AgCo2Al3 (P4/mmm) by WC → enthalpy of formation -0.4 eV/atom
CdZn5S4Se2 (P3m1), applied [11-20]–[1-100] shear of +3.38% by HSE06 → avg. NN distance rNN 2.388 Å, minimum first-shell distance around Cd 2.529 Å, maximum first-shell Cd–neighbour separation r_max 2.577 Å
PbHg4S3Se2 (C2/m) by PET-OMat-S (machine-learned potential) → enthalpy of formation -0.1 eV/atom
Ba2ZnIn3 (Cm) by PBEsol → electrical resistivity at 300 K 62 micro-ohm cm
Ba2LiAuAs2 (P-6m2) by PET-OMat-S (machine-learned potential) → volume per atom 28 Å³/atom
wolframite-type ScTaO4 (P2/c), -2% uniaxial strain along [100] by r2SCAN → volume per atom 12 Å³/atom
MgAuGaSe3 (Cm) by PBEsol → density of states within about 0.2 eV of the Fermi energy 0.043 states/eV per atom
BaNi3Zn2 (P6/mmm) by MACE-MPA-0 (machine-learned potential) → enthalpy of formation -0.1 eV/atom
Mg2PtAuGa (C2/c) by SG4 → density of states within about 0.4 eV of the Fermi energy 0.305 states/eV per atom
Mg2CdZnO4 (R3m), +3% uniaxial strain along [0001] by r2SCAN → volume per atom 10 Å³/atom
In6P3AsSb2 (P3m1) by PET-OMat-S (machine-learned potential) → enthalpy of formation -0.1 eV/atom
MgZnO2 (P4/nmm), 4 + 4 superlattice by rigid-ion Morse (force field) → volume per atom 9 Å³/atom
GaAl4P2As3 (Imm2) by LDA → calculated VBM–CBM gap 1.4 eV
chalcopyrite AgAlSe2 (I-42d), +2% uniaxial strain along [100] by r2SCAN → ΔE vs. the undeformed cell 1.118 meV per atom, applied uniaxial stress (σ > 0 for tension) 0.744 GPa
PdF4 (Fdd2), +2.4% biaxial strain in the (001) plane by PBEsol → volume per atom 13 Å³/atom; vs experiment: unstrained PdF4 (Fdd2): volume 12.57 Å³/atom (diffraction)
Mg2CdS3 (Cc) by PBEsol → lowest zone-centre optic mode frequency (negative when imaginary) 52.63 1/cm, mean high-frequency relative permittivity 4.718, n_avg (long-wavelength limit, mean over directions) 2.172
KAlSbH (R3m) by PBEsol+D4 → bulk modulus B0 29 GPa
SbBiTeSe2 (Cm) by rVV10 (remark: without LO-TO splitting) → highest Γ-point phonon frequency 168 1/cm; vs experiment: SbBiTeSe2 (alloy, R-3m): highest zone-centre phonon 186.6 cm⁻¹ (5 K, Raman)
Mg4Ga2AsPN8 (Pm) by PBEsol → electron band mass 0.27 m_e
HfMoVN3 (Imm2) by PET-OMat-S (machine-learned potential) → enthalpy of formation -1.0 eV/atom
Cs2HgTe (Fm-3m) by rMS-RPBEl → volume per atom 52 Å³/atom
Ta2NbNi (P4/mmm) by HSE06 → volume per atom 16 Å³/atom
W3SnSe4Te4 (Pmm2) by rVV10 → enthalpy of formation 0.0 eV/atom
ScAgSe2 (R3m), -1.5% [0001] uniaxial strain by MS-B86bl → volume per atom 24 Å³/atom